DFT results

Compound & Space group & System & Functional & Remark & Computed VBM–CBM gap [eV] & experiment \\
\hline
ZrW$_{2}$C & No. 194 & - & hybrid DFT (HSE06) & - & 0.00 & - \\
2H-SiGe & - & strained +2.4% in shear between [11$\bar{2}$0] and [0001] & hybrid DFT (HSE06) & - & 0.92 & Si0.5Ge0.5 (alloy, amorphous): optical gap = 1.45 eV (film, hydrogenated a-Si,Ge:H, about 50 at.% Ge, glow discharge, Tauc plot) \\
InAlN$_{2}$ & No. 156 & uniaxial [1$\bar{1}$00] strain of +0.8% & DD-r²SCANH & - & 2.39 & Al0.5In0.5N (alloy, wurtzite, P63mc): optical gap = 2.56 eV (film, sputtered on sapphire, degenerate n-type 10^20-10^21 cm-3, Burstein-Moss shifted) \\
CdZn$_{3}$Te$_{4}$ & No. 6 & - & HSEsol+SOC & - & 1.54 & - \\
CaN6 & Fddd & on the lattice of SrN6 & B3LYP+SOC & - & 4.92 & - \\
LuBiO$_{4}$ & No. 15 & - & DD-r²SCANH & - & 2.35 & - \\
AuCuF$_{6}$ & No. 148 & - & PBE0 & doubtful & 1.15 & - \\
Au8Sn & I4/mmm & on the lattice of Pt8Sn & AM05 & - & 0.00 & - \\
MoN$_{2}$ & No. 187 & (0001) in-plane biaxial strain of -3%, no out-of-plane cell relaxation & B1WC & - & 1.84 & - \\
BaSrMo$_{2}$O$_{8}$ & No. 6 & (100) in-plane biaxial strain of +1.6%, no out-of-plane cell relaxation & DSH & - & 7.64 & BaSrMo2O8 (alloy, I41/a): band gap = 4.71 eV (nanostructure, UV-visible absorption) \\
Mg3ZnSn2O8 & R-3m & - & DD-RSH-CAM+SOC & - & 4.85 & - \\
MgTaZn & No. 129 & - & DFT (r2SCAN) & - & 0.00 & - \\
Ca$_{2}$PN$_{3}$ & No. 36 & - & evGW@r²SCAN & - & 4.22 & - \\
GaAlBN$_{3}$ & No. 44 & - & revM06 & - & 6.06 & - \\
AuIn2 & P4/mmm & on the lattice of PdIn2 & hybrid DFT (HSE06) & - & 0.00 & unstrained AuIn2 (Fm-3m): band gap = 0 eV (a metal, no gap) \\
Ta$_{4}$Pt & No. 69 & - & BEEF-vdW & - & 0.00 & - \\
La3AuCu2 & P4/mmm & - & DFT-PBEsol & - & 0.00 & - \\
BaMgCu$_{2}$Al$_{2}$ & No. 164 & - & hybrid DFT (HSE06) & - & 0.00 & - \\
SrCaPt$_{2}$Ga$_{4}$ & No. 38 & - & hybrid DFT (HSE06) & - & 0.00 & - \\
Sr$_{3}$In$_{2}$SnGe & No. 44 & - & hybrid DFT (HSE06) & - & 0.00 & - \\
YLuO$_{3}$ & No. 62 & biaxially strained by +1.5% in the (001) plane & r²SCAN+D3(BJ)-ATM & - & 4.91 & - \\
AgAuCdSiS4 & I-4 & - & hybrid DFT (HSE06) & - & 1.65 & - \\
YPb$_{2}$SbO$_{6}$ & No. 12 & strained +3% in shear between [001] and [010] & r²SCAN+SOC & - & 2.43 & - \\
CdMg$_{3}$O$_{4}$ & No. 65 & - & DD-r²SCANH & - & 5.24 & - \\
MgPt$_{2}$In & No. 139 & - & SCAN+rVV10 & - & 0.00 & - \\
YSc4GaN6 & Pmmm & - & HISS & - & 1.86 & - \\
CaSeO4 & I-4 & - & DD-PBE0 & - & 9.71 & - \\
LaAuSbH & No. 156 & - & DD-r²SCANH & - & 0.57 & - \\
Ag$_{2}$ZnSiSTe$_{3}$ & No. 8 & lattice fixed to that of Ag$_{2}$CdSiSTe$_{3}$ & B3LYP & - & 1.01 & - \\
wurtzite-kesterite Ag$_{2}$ZnSnS$_{4}$ & - & - & DD-PBE0 & - & 1.75 & - \\
TaP & No. 62 & - & vdW-DF-cx & - & 0.00 & TaP (I41md): band gap = 0 eV (metallic, no gap) \\
BaSr$_{3}$Zn$_{2}$ & No. 99 & uniaxial [001] strain of +1% & PBEsol+D3(BJ) & - & 0.00 & - \\